rock-salt NbC [Fm-3m], at 5 GPa by PET-OMAD-S (machine-learned potential) → modulus of rigidity (Hill average) 143.1 GPa, Young's modulus E in the Hill approximation 368.6 GPa, elastic modulus C11 588.5 GPa, elastic modulus C12 141.0 GPa, elastic modulus C44 105.2 GPa, Hill-averaged Poisson ratio 0.288; vs measured: NbC (Fm-3m) at ambient pressure: shear modulus = 167 GPa (average shear modulus), Young's modulus = 580 GPa, Poisson's ratio = 0.22 (experiment of Brown et al. 1966); NbC (rock salt, Fm-3m) at ambient pressure: C11 = 620 GPa (single crystal), C12 = 200 GPa (single crystal), C44 = 150 GPa (single crystal)
L12 ScGa3 by PET-OMAD-S (machine-learned potential) → modulus of rigidity (Hill average) 38.99 GPa, Young's modulus E in the Hill approximation 100.2 GPa, elastic modulus C11 134.2 GPa, elastic modulus C12 49.61 GPa, elastic modulus C44 36.92 GPa, Hill-averaged Poisson ratio 0.285
MgGeN2 (magnesium germanium nitride) [R3m, rhombohedral] by GGA-PBEsol → modulus of rigidity (Hill average) 69.97 GPa, Young's modulus E in the Hill approximation 179.7 GPa, elastic modulus C11 260.9 GPa, elastic modulus C12 93.27 GPa, elastic modulus C13 59.33 GPa
KYO2 [R-3m, rhombohedral] by PET-OMAD-S (machine-learned potential) → modulus of rigidity (Hill average) 51.90 GPa, Young's modulus E in the Hill approximation 129.1 GPa, elastic modulus C11 197.4 GPa, elastic modulus C12 54.31 GPa, elastic modulus C13 31.43 GPa, elastic modulus C33 140.8 GPa
TaMo2 [P-3m1] by PET-MAD-S 1.6 (machine-learned potential) → modulus of rigidity (Hill average) 83.17 GPa, Young's modulus E in the Hill approximation 215.8 GPa, elastic modulus C11 286.6 GPa, elastic modulus C12 116.3 GPa, elastic modulus C13 128.9 GPa, elastic modulus C33 274.2 GPa
B2 YMg by PET-OMAD-S (machine-learned potential) → modulus of rigidity (Hill average) 21.43 GPa, Young's modulus E in the Hill approximation 54.71 GPa, elastic modulus C11 51.55 GPa, elastic modulus C12 35.35 GPa, elastic modulus C44 40.14 GPa, Hill-averaged Poisson ratio 0.276; vs measured: shear modulus = 26.8 GPa (Voigt average from measured stiffnesses), C11 = 53.3 GPa, C12 = 36.4 GPa, C44 = 39 GPa
InAlN2 [R3m, rhombohedral], (0001) biaxial strain, ε = -1% by GGA-PBEsol → modulus of rigidity (Hill average) 74.97 GPa, Young's modulus E in the Hill approximation 196.4 GPa, elastic modulus C11 290.4 GPa, elastic modulus C12 113.8 GPa, elastic modulus C13 94.97 GPa
Al3AsSb2 [I-4m2] by GGA-PBEsol → modulus of rigidity (Hill average) 31.73 GPa, Young's modulus E in the Hill approximation 80.68 GPa, elastic modulus C11 107.3 GPa, elastic modulus C12 25.41 GPa, elastic modulus C13 44.23 GPa
CuBaAs [P-6m2] by GGA-PBEsol → modulus of rigidity (Hill average) 37.04 GPa, Young's modulus E in the Hill approximation 91.92 GPa, elastic modulus C11 122.5 GPa, elastic modulus C12 39.37 GPa, elastic modulus C13 28.62 GPa, elastic modulus C33 98.60 GPa
Y3Tl2Zn [P-3m1] by PET-OMAD-S (machine-learned potential) → modulus of rigidity (Hill average) 23.30 GPa, Young's modulus E in the Hill approximation 62.00 GPa, frequency of the highest optical mode at Γ in the computed cell 152.6 1/cm, E_mix (ref. YTl and YZn, both Pm-3m) -3.706 meV per atom, Hill-averaged Poisson ratio 0.330, longitudinal sound speed in the polycrystalline material 3.328 km s⁻¹
AlGaSb2 [P-4m2] by GGA-PBEsol → modulus of rigidity (Hill average) 29.97 GPa, Young's modulus E in the Hill approximation 75.69 GPa, frequency of the highest optical mode at Γ in the computed cell 325.8 1/cm, E_mix (ref. GaSb and AlSb, both F-43m) 4.145 meV per atom, Hill-averaged Poisson ratio 0.263, longitudinal sound speed in the polycrystalline material 4.369 km s⁻¹
NaBiS2 (sodium bismuth disulfide) [R-3m, rhombohedral] by PET-OMAD-S (machine-learned potential) → modulus of rigidity (Hill average) 25.89 GPa, Young's modulus E in the Hill approximation 64.39 GPa, elastic modulus C11 84.24 GPa, elastic modulus C12 26.03 GPa, elastic modulus C13 25.05 GPa, elastic modulus C33 60.64 GPa
zinc-blende AlAs [F-43m] by PET-OMAD-S (machine-learned potential) → modulus of rigidity (Hill average) 36.56 GPa, Young's modulus E in the Hill approximation 92.89 GPa, elastic modulus C11 99.77 GPa, elastic modulus C12 51.28 GPa, elastic modulus C44 48.15 GPa, Hill-averaged Poisson ratio 0.270; vs measured: shear modulus = 42.4 GPa, Young's modulus = 116 GPa, C11 = 119.9 GPa (zincblende), C12 = 57.5 GPa (zincblende), C44 = 57 GPa (zincblende, 298 K), Poisson's ratio = 0.3 (zincblende)
SrHgO2 [R-3m, rhombohedral] by PET-OMAD-S (machine-learned potential) → modulus of rigidity (Hill average) 15.69 GPa, Young's modulus E in the Hill approximation 43.31 GPa, elastic modulus C11 74.75 GPa, elastic modulus C12 33.26 GPa, elastic modulus C13 49.35 GPa, elastic modulus C33 187.8 GPa
Hg4Te3S [P-43m, cubic] by DFT-LDA → modulus of rigidity (Hill average) 11.53 GPa, Young's modulus E in the Hill approximation 32.13 GPa, frequency of the highest optical mode at Γ in the computed cell 231.6 1/cm, E_mix (ref. HgTe and HgS, both F-43m) 23.29 meV per atom, Hill-averaged Poisson ratio 0.393, longitudinal sound speed in the polycrystalline material 2.856 km s⁻¹
NiOs3Al4 [Im-3m, cubic] by PET-OMAD-S (machine-learned potential) → modulus of rigidity (Hill average) 110.2 GPa, Young's modulus E in the Hill approximation 282.7 GPa, frequency of the highest optical mode at Γ in the computed cell 376.9 1/cm, E_mix (ref. OsAl and NiAl, both Pm-3m) -24.31 meV per atom, Hill-averaged Poisson ratio 0.283, longitudinal sound speed in the polycrystalline material 5.575 km s⁻¹